DFT results

We ran GGA-PBEsol on CsRbScInO4 [P2/m] and found that its static relative permittivity is 20.5.
When Co2 Gd2 Ge5 Si1 [Amm2] is calculated with MACE-MPA-0 (machine-learned potential), the bulk elastic modulus is 117 GPa.
When iridium bismuth sulfide (IrBiS) [P2₁3] is calculated with LDA, the atomic volume is 18.8 Å^3/atom.
We ran r2SCAN+rVV10 on MgGaScSe2Te2 [C2] and found that its average electron effective mass is 0.54 m0.
When molybdenum tin lead oxide (Mo₂SnPbO₈) [P2₁] is calculated with GGA-PBEsol (remark: doubtful), the average electron effective mass is 4.26 m0.
When HgO2 [Pa-3] (at 15 GPa) is calculated with HSE (remark: without LO-TO splitting), the highest phonon wavenumber at q = 0 (without LO–TO splitting) is 980 cm-1.
We ran r²SCAN on yttrium aluminum silicide (Y₂AlSi₂) [Immm] (+1% biaxial strain in (001), no Poisson relaxation) (remark: without LO-TO splitting) and found that its highest phonon wavenumber at q = 0 (without LO–TO splitting) is 351 cm-1.
When lanthanum manganese arsenide (LaMnAs) [P4/nmm] is calculated with BEEF-vdW, the atomic volume is 21.3 Å^3/atom.
We ran PET-OMAD-S (machine-learned potential) on TiIrRhIn [I-4m2] and found that its atomic volume is 15.3 Å^3/atom.
When Mo₃Al₅ intermetallic [Cmmm] is calculated with HSE (remark: doubtful: it includes the strain energy of another functional's geometry), the ΔHf is -0.18 eV atom⁻¹.
In experiments on Ti3Pt (Pm-3n), the volume is 15.91 Å³/atom (diffraction). We ran PET-OMat-S (machine-learned potential) on Ti3Pt [P63/mmc] and found that its atomic volume is 16.4 Å^3/atom.
When NiPt₂Fe intermetallic [P4/mmm] is calculated with PBEsol+DMFT, the maximum long-time d-shell magnetic moment in the paramagnetic phase is 2.815 μB and the largest instantaneous d-shell moment m_inst is 2.979 μB.